{"compound": "orthorhombic AlGaAsSb", "space_group": "Pmm2", "system": "uniaxial [100] strain of -2.25%", "method": "DFT (PBEsol)", "average volume per atom [A^3/atom]": 25}
{"compound": "monoclinic Fe₄ZrBaP₄", "space_group": "C2/m", "method": "revTPSS", "DOS within ~0.2 eV of EF [states/eV per atom]": 0.591}
{"compound": "B1 KBr", "method": "hybrid DFT (HSE06)", "computed direct band gap [eV]": 5.480, "experimental value": "band gap = 7.4 eV"}
{"compound": "monoclinic SnSrS₂", "space_group": "P2₁/c", "method": "DFT (r2SCAN)", "mh* (harmonic average over directions) [m₀]": 0.238}
{"compound": "cubic Ga₂Au", "space_group": "Fm3̄m", "method": "PET-OMAD-S (machine-learned potential)", "remark": "without LO-TO splitting", "top zone-centre optical mode [1/cm]": 146}
{"compound": "trigonal AlGaInN₃", "space_group": "P3m1", "method": "DFT (PBEsol)", "frequency of the lowest Γ-point optical mode (negative values denote imaginary frequencies) [1/cm]": 56.62}
{"compound": "HfSn3S8", "space_group": "C2/m", "system": "+1.5% biaxial strain in the (100) plane", "method": "MACE-MPA-0+D3(BJ) (machine-learned potential)", "average volume per atom [A^3/atom]": 22}
{"compound": "4H-SiC", "system": "uniaxial [0001] strain of -2%", "method": "DFT (PBEsol)", "strain energy [meV atom⁻¹]": 7.191, "stress along the uniaxial loading direction (positive for tension) [GPa]": -11.05}